First-principles data

Calculations on Ge5Si (Imm2) (+0.5% (001) biaxial strain) with Tersoff (force field) yield a lowest q = 0 optical phonon frequency ν_opt (minus sign if imaginary) of 133.3 cm-1.
With PBE, we obtain for an isolated sheet of ordered Mo0.25W0.75S2 an electron band mass of 0.40 m_e.
Calculations on Au4CoIn2Sn (Pmm2) with PBEsol yield a magnetic moment per atom of 0.23 μB per atom.
Calculations on an isolated sheet of BP with HSE06 yield a calculated smallest direct gap of 1.383 eV.
Calculations on Ge (Ia-3) with r²SCAN yield a cell volume per atom of 21.2 Å^3/atom. Experimentally, Ge (Fd-3m) has a volume of 22.64 Å³/atom (298 K, diffraction).
Calculations on ordered WS0.25Se1.75 (P3m1) (+2.4% (0001) biaxial strain) with PBE+D3(BJ) yield a cell volume per atom of 20.3 Å^3/atom.
Calculations on SiGe (Cm) (+2.4% uniaxial strain along [010]) with HSE06@PBE yield a calculated smallest direct gap of 1.026 eV.
Calculations on Ti3GaN4 (P3m1) with SevenNet-l3i5 (machine-learned potential) yield a formation enthalpy of -1.17 eV atom⁻¹.
With PBEsol, we obtain for ordered Na0.5Li0.5C (C2/c) (-1.5% (001) biaxial strain) a calculated smallest direct gap of 3.431 eV.
With PBEsol, we obtain for spinel MnRh2O4 (under biaxial strain of +2.4% in the (001) plane, other dimensions fixed) a magnetic moment per atom of 0.00 μB per atom.
Calculations on CdTiNSb (P3m1) with PET-OMat-S (machine-learned potential) yield a cell volume per atom of 22.9 Å^3/atom.
With RPBE, we obtain for ordered Sn0.5Ge0.25Si0.25 (R3m) a lowest q = 0 optical phonon frequency ν_opt (minus sign if imaginary) of 49.34 cm-1.
Calculations on MnCoPt3Ni3 (P-4m2) (-1.5% (001) biaxial strain) with LDA yield a perpendicular strain ε_⊥ along the (001) normal of 1.649 %.
Calculations on LaYSc2O6 (P-3m1) (+2% (10-10) biaxial strain) with MACE-MPA-0 (machine-learned potential) yield a cell volume per atom of 14.8 Å^3/atom.
With PBE, we obtain for an isolated sheet of CuCoSeTe an average distance from each atom to its closest neighbor of 2.440 Å, a vertical height h between the lowest and highest atoms of 3.225 Å, an a-axis lattice constant of 3.785 Å, a unit cell dimension b of 3.813 Å and a Cu-site bond length averaged over the 8 nearest neighbours of 2.590 Å.
Calculations on tetragonal SnO with LDA (remark: doubtful: it includes the strain energy of another functional's geometry) yield a relative total energy (Pmn21 phase taken as zero) of -105.8 meV per atom.